First-principles data

compound  space group  theory  atomic volume [Å^3/atom]  measured
NiAs-type platinum monobismuthide  No. 194  vdW-DF-cx  22.8  volume 22.13 Å³/atom (diffraction)
YBC  C2/m  DFT (r2SCAN)  14.1  -